[MS2] Zr2FeB2 in P4/mbm, +3.6% shear strain between [001] and [100]: net magnetization = 0.00 μB per atom
[PET-OMAD-S (machine-learned potential)] trigonal AlAs₆BIn₄ in P3m1: C44 = 23.44 GPa, Poisson's ratio ν_H in the Hill approximation = 0.322, empirically estimated Vickers hardness = 3.684 GPa, polycrystalline longitudinal sound velocity = 4.200 km/s, transverse wave speed c_T in a polycrystalline solid = 2.154 km/s, θ_D^el = 245.9 K
[r2SCAN+D3(BJ)] rhombohedral Ba₂P in R3̄m: density = 3.401 g/cm³, ⟨d_NN⟩ = 3.169 angstrom, unit-cell parameter a = 4.623 angstrom, unit-cell parameter c = 24.19 angstrom, ⟨d⟩ from the P site to its 6 NNs = 3.169 angstrom
[LDA] As2S3, sheet, on the lattice of As2Se3: VBM depth below vacuum = 5.78 eV
[PBE+D3(BJ)] β-GaSe in P6₃/mmc, +3.38% [11̄00]/[0001] shear strain (remark: without LO-TO splitting): top zone-centre optical mode = 304 cm^-1 [measured: unstrained GaSe (hexagonal layered (beta), P63/mmc): highest zone-centre phonon 306.4 cm⁻¹ (single crystal, Raman scattering)]
[r²SCAN] ScNbB4 in P6/mmm: density of states within about 0.2 eV of the Fermi energy = 0.155 states/eV per atom, Hill-averaged shear modulus G_H = 245.7 GPa, aggregate Young's modulus Y (VRH) = 551.6 GPa, C11 = 618.6 GPa, C12 = 52.94 GPa, C13 = 107.1 GPa
[PBEsol] orthorhombic Bi₂O₃ in Fdd2, under biaxial strain of -1% in the (010) plane: unit-cell parameter a = 10.75 angstrom, cell length b = 17.09 angstrom, unit-cell parameter c = 3.518 angstrom, density = 9.574 g/cm³, longest O bond length in the first coordination shell = 2.254 angstrom, strain perpendicular to the (010) plane = 0.814 % [measured: unstrained Bi2O3 (bismite, P21/c): density 9.37 g/cm³]
[PBEsol] MoCrC2S2 in P2/m: density = 5.058 g/cm³, ⟨d_NN⟩ = 2.032 angstrom, unit-cell parameter a = 4.700 angstrom, cell length b = 2.992 angstrom, unit-cell parameter c = 5.641 angstrom, angle between the a and c axes of the conventional cell = 102.3 deg